DFT results

With PBE+D3(BJ), we obtain for BiTe (R-3m, rhombohedral) a ΔH_f of -0.10 eV atom⁻¹. Experiment gives BiTe (P-3m1) a formation enthalpy of -34 kJ/mol (298 K, EMF of concentration cells).
Calculations on AlSb (Pa-3, cubic) with SevenNet-0 (machine-learned potential) yield a ΔH_f of -0.07 eV atom⁻¹. Experimentally, AlSb (zincblende, F-43m) has a formation enthalpy of -50.2 kJ/mol (300 K).
Calculations on Li2Al4PtNi (R-3m) with PET-OMat-S (machine-learned potential) yield a ΔH_f of -0.65 eV atom⁻¹.
With optB86b-vdW, we obtain for LiAc4HgGe2 (R-3m, rhombohedral) (remark: doubtful: it includes the strain energy of another functional's geometry) a ΔH_f of -0.44 eV atom⁻¹.
With DFT (PBEsol), we obtain for antipolar orthorhombic ZrO2 a ΔH_f of -3.56 eV atom⁻¹. When ZrO2 (phase not stated) is measured, the formation enthalpy is -1090 kJ/mol.
With DFT-LDA, we obtain for Sc2Ge2Te5 (P-3m1, trigonal) (P-3m1 order with 14% unlike pairs) (remark: doubtful: it includes the strain energy of another functional's geometry) a ΔH_f of -0.68 eV atom⁻¹.
Calculations on Sn2ZrGeS4Se4 (C2, monoclinic) with SCAN yield a ΔH_f of -0.58 eV atom⁻¹.
With DFT-LDA, we obtain for ε-TaN (P-62m, hexagonal) a ΔH_f of -1.54 eV atom⁻¹. Measurements on TaN (phase not stated) find a formation enthalpy of -1.26 eV/atom (298 K).
With SevenNet-l3i5 (machine-learned potential), we obtain for SnGeSi2Se8 (Imm2, orthorhombic) a ΔH_f of -0.10 eV atom⁻¹.
Calculations on LiGaSe2 (P-6m2) with DFT-LDA (remark: doubtful: it includes the strain energy of another functional's geometry) yield a ΔH_f of -0.36 eV atom⁻¹.
Calculations on CaSiN2 (P-6m2, hexagonal) with rev-vdW-DF2 yield a ΔH_f of 0.66 eV atom⁻¹.
Calculations on Ge2Sb2Te5 (Cm, monoclinic) with DFT (PBEsol) yield a ΔH_f of -0.06 eV atom⁻¹. In experiments on Ge2Sb2Te5 (layered tetradymite-like, P-3m1), the formation enthalpy is -96.16 kJ/mol, or -0.1107 eV/atom (298 K, silver-saturated, extrapolated from 455-505 K, EMF of galvanic cells).
Calculations on VOSe (Cmmm, orthorhombic) with DFT (PBEsol) yield a ΔH_f of -1.44 eV atom⁻¹.
Calculations on Hg7ZnSe3Te5 (R3m, rhombohedral) with DFT (PBEsol) yield a ΔH_f of -0.18 eV atom⁻¹.
With r2SCAN meta-GGA, we obtain for Hf3ZrO8 (P-4m2, tetragonal) (remark: doubtful: it includes the strain energy of another functional's geometry) a ΔH_f of -3.85 eV atom⁻¹.
With DFT (PBE), we obtain for Hf2TiSiO8 (I-4m2, tetragonal) a ΔH_f of -3.21 eV atom⁻¹.